First-principles data

Formula  Symmetry  Case  expt.  Theory  Remark  Result
AlB2-type HfB₂  P6/mmm  -  resistivity = 10.6 μΩ cm (298 K), resistivity = 8.8 μΩ cm (hexagonal, 298 K)  r²SCAN  -  phonon-limited basal-plane resistivity at room temperature 4.709 micro-ohm cm; phonon-limited resistivity along the c axis at room temperature 5.703 micro-ohm cm; electron-phonon coupling constant λ 0.135; 300 K electron mean free path 45.88 nm
body-centered cubic V  -  -1% biaxial strain in the (001) plane  unstrained V (Im-3m): resistivity = 20.1 μΩ cm (298 K)  GGA-PBEsol  -  phonon-limited basal-plane resistivity at room temperature 23.13 micro-ohm cm; phonon-limited resistivity along the c axis at room temperature 23.60 micro-ohm cm; 300 K electron mean free path 1.647 nm
Nb2AlC MAX phase  P63/mmc  -  -  WC  -  mean density of states in a window of roughly ±0.2 eV centred on EF 0.397 states/eV per atom
half-Heusler TiCoAs  F-43m  -  -  LDA  -  Hill shear modulus 101.7 GPa; E_VRH 259.6 GPa; elastic stiffness constant C11 324.1 GPa; elastic stiffness constant C12 128.7 GPa; elastic stiffness constant C44 104.4 GPa
zinc-blende CdS  F-43m  -2.25% biaxial strain in the (111) plane, other dimensions held  unstrained CdS (P63mc): electron mass = 0.2 m_e (0 K)  LDA  -  CBM effective mass 0.13 m_0
CuIr  P4/mmm  -  -  PET-OMAD-S (machine-learned potential)  -  elastic stiffness constant C44 99.83 GPa; Poisson's ratio (Hill) 0.343; longitudinal wave velocity of the polycrystalline aggregate 4.562 km s⁻¹; isotropic aggregate VS 2.229 km s⁻¹; Debye temperature from elastic constants 318.2 K
In₃N₂As  P3m1  -  -  GGA-PBEsol  -  product of resistivity and electron mean free path along the c direction 93.53 10⁻¹⁶ Ω m²
YPd₂Si₂  I4/mmm  -  -  LAK  -  atomic volume 17.5 Å³ per atom
WC-type NbN  P-6m2  at 1.5 GPa  NbN (Fm-3m): plasma energy = 7.17 eV (film, 295 K, Drude-Lorentz fit to published optical spectra), plasma energy = 8.89 eV (film, Drude-Lorentz fit to a published dielectric function)  AM05  -  mean density of states in a window of roughly ±0.2 eV centred on EF 0.119 states/eV per atom; isotropically averaged Drude plasma energy 1.689 eV; ab-plane unscreened plasma frequency 1.805 eV; directionally averaged resistivity–mean free path product 55.52 10⁻¹⁶ Ω m²; ρ0λ within the basal plane 49.55 10⁻¹⁶ Ω m²; product of resistivity and electron mean free path along the c direction 73.19 10⁻¹⁶ Ω m²
half-Heusler LiZnAs  F-43m  -  -  PBEsol+D3  -  atomic volume 16.5 Å³ per atom
CaC2-type YC₂  -  -  -  GGA-PBE  -  mean density of states in a window of roughly ±0.2 eV centred on EF 0.250 states/eV per atom; mean Fermi speed 9.621 10⁵ m/s
rock-salt CdO  -  +1.6% uniaxial strain along [111]  unstrained CdO (Fm-3m): optical gap = 2.1 eV (mostly optical values, may exceed electronic gap)  GGA-PBE  -  calculated band gap 0.00 eV
tetragonal LaC₂  I4/mmm  -1% biaxial strain in the (001) plane  -  SevenNet-0 (machine-learned potential)  -  energy difference ΔE with respect to the unstrained lattice 2.186 meV per atom; average in-plane normal stress (+ tensile, − compressive) -2.085 GPa
ZnGeN₂  R-3m  -  ZnGeN2 (alloy, P63mc): electron mobility = 17 cm²/(V s) (film, 295 K, Hall mobility, Hall effect); ZnGeN2 (phase not stated): electron mobility = 17 cm²/(V s) (298 K, Hall mobility, highest among MOCVD films on sapphire, unintentional n-type 2e18-2e19 cm-3)  PBEsol on HSE06 bands + SOC  doubtful  electron mobility averaged over all directions at room temperature 217.8 cm2/V·s; basal-plane electron mobility at room temperature 232.8 cm2/V·s; electron mobility along the c axis at room temperature 187.8 cm2/V·s; average electron mobility in the strained plane at room temperature 232.8 cm2/V·s; electron mobility perpendicular to the strained plane at room temperature 187.8 cm2/V·s; μp at room temperature (isotropic average) 65.28 cm2/V·s
SnGe  P6₃mc  -  -  r²SCAN  -  atomic volume 28.7 Å³ per atom
ε-TiH₂  I4/mmm  -  -  GGA-PBEsol  -  mean density of states in a window of roughly ±0.2 eV centred on EF 0.381 states/eV per atom
Ga₂AlNAs₂  I-4m2  +2% biaxial strain in the (001) plane, other dimensions held  -  GGA-PBEsol  -  energy difference ΔE with respect to the unstrained lattice 8.991 meV per atom; average in-plane normal stress (+ tensile, − compressive) 3.785 GPa
InBP2  R3m  -  -  PET-OMAD-S (machine-learned potential)  -  elastic stiffness constant C44 44.31 GPa; Poisson's ratio (Hill) 0.285; estimated Vickers hardness (empirical correlation) 6.654 GPa; longitudinal wave velocity of the polycrystalline aggregate 5.784 km s⁻¹; isotropic aggregate VS 3.170 km s⁻¹; Debye temperature from elastic constants 403.3 K
Hf2Pd  I4/mmm  +1% biaxial strain in the (001) plane  -  r²SCAN  -  lowest zone-centre optic mode frequency (negative when imaginary) 110.6 cm^-1
Mo₃Ag  Pm-3m  -  -  LDA  -  mean density of states in a window of roughly ±0.2 eV centred on EF 0.612 states/eV per atom; mean Fermi speed 6.289 10⁵ m/s
CdInAlO₄  R3m  -  -  PET-OMat-S (machine-learned potential)  -  elastic stiffness constant C44 34.49 GPa; Poisson's ratio (Hill) 0.364; longitudinal wave velocity of the polycrystalline aggregate 5.841 km s⁻¹; isotropic aggregate VS 2.700 km s⁻¹; Debye temperature from elastic constants 388.1 K
rock-salt RbCl  -  at 1 GPa  RbCl (Fm-3m): highest zone-centre phonon = 118 cm⁻¹ (film, far-infrared transmission)  GGA-PBE  without LO-TO splitting  maximum zone-center phonon frequency (no LO-TO splitting) 119 cm^-1
AlBN₂  P3m1  -0.75% uniaxial strain along [1-100]  -  r²SCAN  -  calculated band gap 4.78 eV
Nb3Au5  Im-3m  -  -  PET-OMAD-S (machine-learned potential)  -  atomic volume 17.4 Å³ per atom
antifluorite Li₂Se  Fm-3m  -2% biaxial strain in the (111) plane  -  GW (G₀W₀@PBE)  -  calculated direct band gap 5.163 eV
ZnTe  R3m  -  ZnTe (zinc blende, F-43m): band gap = 2.25 eV  optB86b-vdW  -  calculated band gap 1.11 eV
zinc-blende GaAs  F-43m  +2.4% biaxial strain in the (001) plane  unstrained GaAs (F-43m): volume = 22.59 Å³/atom (diffraction)  r²SCAN  -  atomic volume 23.5 Å³ per atom
TiAgAl  I4mm  -  -  EAM (force field)  doubtful: it relaxed to a cell whose proportions differ from the given one's by over 8%  elastic stiffness constant C44 29.51 GPa; Poisson's ratio (Hill) 0.376; longitudinal wave velocity of the polycrystalline aggregate 4.460 km s⁻¹; isotropic aggregate VS 1.991 km s⁻¹; Debye temperature from elastic constants 257.8 K
cubic CdTe  -  -1% biaxial strain in the (110) plane  unstrained CdTe (F-43m): longitudinal speed of sound = 3.08 km/s, Debye temperature = 158 K; unstrained CdTe (zincblende, F-43m): Poisson's ratio = 0.41, transverse speed of sound = 1.7 km/s (300 K)  GGA-PBEsol  -  Poisson's ratio (Hill) 0.357; longitudinal wave velocity of the polycrystalline aggregate 3.262 km s⁻¹; isotropic aggregate VS 1.540 km s⁻¹; Debye temperature from elastic constants 159.3 K
D022 TiAl₃  -  at 9 GPa  -  PET-OMat-S (machine-learned potential)  -  atomic volume 14.7 Å³ per atom
InGaN₂  P3m1  -  -  MS2  doubtful: it includes the strain energy of another functional's geometry  E_form -0.13 eV per atom
rock-salt KBr  Fm-3m  -  band gap = 7.3 eV (300 K)  GGA-PBEsol  -  calculated band gap 4.36 eV